Calculated properties

Q: What does DFT (LDA) give for Nb2RuAl3 in P6_3/mmc, no. 194?
A: The formation energy from the elements is -0.46 eV/atom.

Task: estimate the DFT (r2SCAN) result for Ni6SnTeSe in I4mm.
Answer: formation energy from the elements -0.19 eV/atom

Q: What does DFT (r2SCAN) give for a copper substitutional on titanium (site 1 of 2) in hexagonal BaTiO3 in P6_3/mmc, no. 194 (1 in 6)?
A: The a-axis length is 5.726 angstrom, the lattice parameter c is 13.98 angstrom, the ⟨d⟩ from the doped site to its 6 NNs is 2.018 angstrom and the ΔV_atom/V_atom is -0.125 %.

Task: estimate the DFT (r2SCAN) result for the (110) surface of TaW2Mo8 in C2/m (8.3 Å film).
Answer: WF 4.12 eV

Q: What does DFT-PBEsol give for the (001) face of Ag2PO4 in Fddd, no. 70 (5.9 Å film)?
A: The E_surf is 0.59 J/m2.

Q: What does DFT-PBEsol give for neutral interstitial gallium in La8Ga2Si in P-1, no. 2 (33-atom cell, from the pure elements)?
A: The ΔEf is -0.54 eV.

Q: What does r2SCAN+SOC give for neutral tantalum on the tungsten site in TaNbWMo in Cmm2, no. 35 (36-atom cell, from the pure elements)?
A: The ΔEf is 0.01 eV.

Task: estimate the DFT (r2SCAN) result for K2CdGeSeS3 in Cm, no. 8.
Answer: calculated band gap Eg 2.76 eV

Task: estimate the DFT-PBEsol result for the (001) face of RbSb in P2_12_12_1, no. 19 (19.1 Å film).
Answer: ionization potential (IP) 2.29 eV

Q: What does hybrid DFT (HSE06) give for a neutral Se vacancy (site 2 of 2) in Nb2WSe2Te4 in P3m1 (36-atom cell)?
A: The DOS within ~0.4 eV of EF is 0.511 states/eV per atom.

Q: What does DFT-PBEsol give for a slab cut parallel to the (101) plane of V2Fe3Al (about 11 Å thick ({310} on the underlying cubic axes))?
A: The a-axis length is 2.834 angstrom, the b-axis length is 8.937 angstrom, the mean nearest-neighbour distance is 2.349 angstrom and the out-of-plane distance between the outermost atoms is 9.693 angstrom.

Task: estimate the DFT-PBEsol result for Pd3AuBi6Sb2 in R-3, no. 148.
Answer: cell volume per atom 25.1 Å³ per atom

Task: estimate the DFT-PBEsol result for Hf3Sb in I-4.
Answer: DOS within ~0.4 eV of EF 0.706 states/eV per atom

Task: estimate the DFT (r2SCAN) result for a neutral cesium vacancy in Cs2Cu3SnF12 in R-3m, no. 166 (36-atom cell) (remark: not the ground state).
Answer: average nearest-neighbor outward relaxation at the defect site 0.029 angstrom and maximum host-atom displacement 0.345 angstrom

Q: What does DFT (r2SCAN) give for neutral antimony on the scandium site (site 1 of 2) in a sheet of Sc2Bi2Sb2Te9 (30-atom cell)?
A: The out-of-plane distance between the outermost atoms is 7.610 angstrom, the average nearest-neighbor outward relaxation at the defect site is 0.116 angstrom and the maximum host-atom displacement is 0.175 angstrom.

Q: What does PBEsol+SOC give for a slab cut parallel to the (001) plane of NdTeCl (about 8 Å thick, with S for the outermost Te)?
A: The ionization potential (IP) is 5.52 eV.

Task: estimate the r2SCAN+SOC result for a titanium substitutional on platinum in niggliite (PtSn) (1 in 16) (remark: doubtful).
Answer: ΔE_sub 1.04 eV

Q: What does DFT-PBEsol give for CaMn4Al8 in I4/mmm, no. 139 (remark: not the ground state; doubtful)?
A: The DOS within ~0.4 eV of EF is 0.747 states/eV per atom.

Task: estimate the PET-OMAD-S+D3(BJ) (machine-learned potential) result for Cs2Se3 in Cmc2_1, no. 36.
Answer: cell volume per atom 32.4 Å³ per atom
Measurements on it find a volume of 37.86 Å³/atom (diffraction).

Q: What does PET-OMAD-S (machine-learned potential) give for neutral rhodium on the silicon site in Ti2Rh5Si in Pbam, no. 55 (32-atom cell, from the pure elements)?
A: The ΔEf is 2.81 eV.

Task: estimate the DFT-PBEsol result for a slab cut parallel to the (100) plane of PdNiP (about 14 Å thick (on the ordered crystal's own axes)).
Answer: calculated band gap Eg 0.00 eV

Task: estimate the r2SCAN+SOC result for a neutral silver vacancy (site 2 of 4) in Ag8Al3 in C2/m, no. 12 (33-atom cell).
Answer: DOS within ~0.4 eV of EF 0.267 states/eV per atom

Task: estimate the DFT (r2SCAN) result for ZnMoF6 in R-3.
Answer: largest local spin magnetic moment μ_spin 1.285 μ_B

Q: What does r2SCAN+D3(BJ) give for Al substituting for Ti in TiS3 in P21/m (1 in 8) (remark: doubtful: the moment doesn't fit the electron count, so bands are partly filled on this k-mesh)?
A: The total spin magnetic moment of the cell is 0.753 μ_B and the largest local spin magnetic moment μ_spin is 0.090 μ_B.